First-principles data

Within HSE06 hybrid DFT, K2FeGe3Se8 (P2_1) (structure relaxed with r2SCAN+rVV10) is found to have a calculated min. direct gap of 2.25 eV. Measurements on it find a band gap of 1.95 eV (monoclinic).
KSbSe2 (P-1) was studied in r2SCAN+D4, where its average volume per atom equals 30.7 Å³ per atom. As measured, it has a volume of 30.48 Å³/atom (diffraction).
Cu2MnIn (Fm-3m) was studied in r2SCAN+D3, where its magnetic moment per atom equals 1.00 μB per atom. Measurements on it find a saturation moment per atom of 1 μB.
PbFeO(BO3) (Pnma) was studied in revPBE+D3 (remark: D3 may have made this false; in its own antiferromagnetic order), where its magnetic moment per atom equals 0.00 μB per atom.
Tl2Hg3Se4 (C2/c) was studied in DFT (PBE), where its formation enthalpy equals -0.27 eV per atom.
Within r2SCAN meta-GGA, CsCl-type CsBr is found to have a TO phonon wavenumber at the Brillouin zone centre of 69.0 cm-1. In experiments on it, the zone-centre TO phonon is 74 cm⁻¹ (infrared absorption maximum).
T′-Nd2CuO4 (I4/mmm) (on the r2SCAN+D4 structure) was studied in HSE06 hybrid DFT (remark: on the structure from r²SCAN+D4, of the electrons alone, at long wavelengths), where its refractive index n equals 2.17 and its double refraction equals 0.266.
Within B3LYP, ZrSnS3 (Pnma) (remark: it relaxed far from the starting structure) is found to have a calculated band gap of 2.45 eV. When it is measured, the band gap is 1.16 eV (powder, optical measurement).
B1 HoN was studied in vdW-DF-cx, where its lattice parameter a equals 4.832 Å. Measurements on HoN (Fm-3m) find a = 4.877 Å (NaCl type).
Na2CdSnS4 (C2) (structure relaxed with r2SCAN+rVV10) was studied in r2SCAN with spin-orbit coupling, where its calculated band gap equals 2.42 eV.
Sr2SnS3F2 (Pnma) (geometry optimized with r2SCAN) was studied in HSE06 with spin-orbit coupling, where its calculated min. direct gap equals 3.18 eV.
Within r2SCAN+D4, alpha-LiFePO4 is found to have a formation enthalpy of -2.26 eV per atom. When it is measured, the formation enthalpy is -1616 kJ/mol (triphylite, 298 K).
cubic Y2O3 was studied in revPBE+D3, where its average volume per atom equals 14.9 Å³ per atom. Measurements on it find a volume of 14.81 Å³/atom (diffraction).
CsYHgSe3 (Cmcm) was studied in HSE06, corrected for spin-orbit coupling, where its calculated min. direct gap equals 2.23 eV. Experiment gives it a band gap of 2.54 eV (orthorhombic, single crystal, (001) face, measured on (001) crystal face).
rock-salt AgF (Fm-3m) was studied in r2SCAN meta-GGA, where its average volume per atom equals 14.9 Å³ per atom. In experiments on it, the volume is 14.89 Å³/atom (diffraction).
Within vdW-DF3-opt2, Cu6Sn5 (C2/c) is found to have an average volume per atom of 18.0 Å³ per atom. Experiment gives it a volume of 17.78 Å³/atom (diffraction).